Calculated properties

triclinic C<sub>14</sub>H<sub>6</sub>Br<sub>2</sub>O<sub>2</sub> (space group P-1, no. 2), at 2 GPa / PET-OMat-S+D3(BJ) (machine-learned potential) / V/N: 10.4 Å3/atom [observed: C14H6Br2O2 (P-1) at ambient pressure: volume = 11.91 Å³/atom (100 K, diffraction)]
triclinic Sr<sub>2</sub>S<sub>3</sub> (space group P-1, no. 2) / HISS / V/N: 25.9 Å3/atom
tetragonal Li<sub>3</sub>BiO<sub>4</sub> (space group I-42m, no. 121) / r2SCAN-L / V/N: 11.8 Å3/atom
La2S2HF (space group Pmma) / DFT-PBEsol / V/N: 18.2 Å3/atom
orthorhombic ZrO<sub>2</sub> (space group Pnma, no. 62) / r2SCAN+rVV10 / V/N: 21.2 Å3/atom [observed: ZrO2 (P21/c): volume = 11.70 Å³/atom (diffraction)]
tetragonal MgPdPtGe<sub>2</sub> (space group I-4m2, no. 119) / r2SCAN+SOC / V/N: 17.9 Å3/atom
tetragonal Au<sub>3</sub>Cu<sub>4</sub>Si (space group P4/mmm, no. 123), at 9 GPa / DFT-PBEsol / V/N: 13.1 Å3/atom
TiNi2Si6 (space group P-3m1) / DFT-PBEsol / V/N: 14.0 Å3/atom
orthorhombic Mn<sub>3</sub>FeCo<sub>2</sub>Ni<sub>6</sub> (space group Pmm2, no. 25), +2% biaxial strain in the (001) plane / DFT-PBEsol / V/N: 11.1 Å3/atom
rhombohedral Sr<sub>2</sub>La<sub>2</sub>CuW<sub>2</sub>O<sub>12</sub> (space group R-3m, no. 166) / DFT-r2SCAN / V/N: 12.7 Å3/atom
tetragonal V<sub>3</sub>Cr<sub>2</sub>Al (space group P4/mmm, no. 123) / r2SCAN+rVV10 / V/N: 12.8 Å3/atom
Tl2WBr6 (space group Fm-3m) / DFT-PBEsol / V/N: 28.9 Å3/atom
rhombohedral Ba<sub>4</sub>Pd<sub>4</sub>Li<sub>3</sub>AgZn<sub>4</sub> (space group R3m, no. 160) / PET-OMat-S (machine-learned potential) / V/N: 25.3 Å3/atom
monoclinic HfZrSTeSe<sub>2</sub> (space group Pm, no. 6), -2.25% biaxial strain in the (100) plane / r2SCAN+D3(BJ) / V/N: 25.4 Å3/atom
monoclinic S (space group C2/m, no. 12) / r2SCAN+D3(BJ) / V/N: 23.6 Å3/atom [observed: S (Fddd): volume = 26.15 Å³/atom (293 K, diffraction)]
hexagonal SmZn<sub>5</sub> (space group P6/mmm, no. 191) / SevenNet-l3i5 (machine-learned potential) / V/N: 17.7 Å3/atom [observed: volume = 17.68 Å³/atom (diffraction)]